Simulation summary

2H-WSe2, +4.5% isotropic strain within the (0001) plane by PBE+D3(BJ) → lattice constant a 3.428 Å, lattice constant c 12.58 Å, density 8.864 g/cm³, mean distance to the nearest neighbour 2.566 Å, shortest distance from Se to its first shell of neighbours 2.566 Å, longest distance from Se to its first shell of neighbours 2.566 Å [experimental value: unstrained WSe2 (2H hexagonal, P63/mmc): a = 3.282, c = 12.96 Å (quoted from earlier work); unstrained WSe2 (hexagonal, P63/mmc): density 9 g/cm³]
monoclinic TaW4 in C2/m, -2.4% isotropic strain within the (001) plane by PBEsol → lattice constant a 12.77 Å, lattice constant b 4.378 Å, lattice constant c 2.819 Å, density 19.49 g/cm³, mean distance to the nearest neighbour 2.671 Å, shortest distance from Ta to its first shell of neighbours 2.701 Å
rhombohedral Cd2STe in R3m by PBEsol → lattice constant a 4.353 Å, lattice constant c 42.80 Å, density 5.453 g/cm³, mean distance to the nearest neighbour 2.622 Å, shortest distance from Cd to its first shell of neighbours 2.516 Å, longest distance from Cd to its first shell of neighbours 2.810 Å
orthorhombic PtPdGe2 in Pmn2_1, under uniaxial strain of +2% in the [100] direction by PBE → lattice constant a 3.768 Å, lattice constant b 5.772 Å, lattice constant c 6.190 Å, density 11.02 g/cm³, mean distance to the nearest neighbour 2.511 Å, shortest distance from Pd to its first shell of neighbours 2.504 Å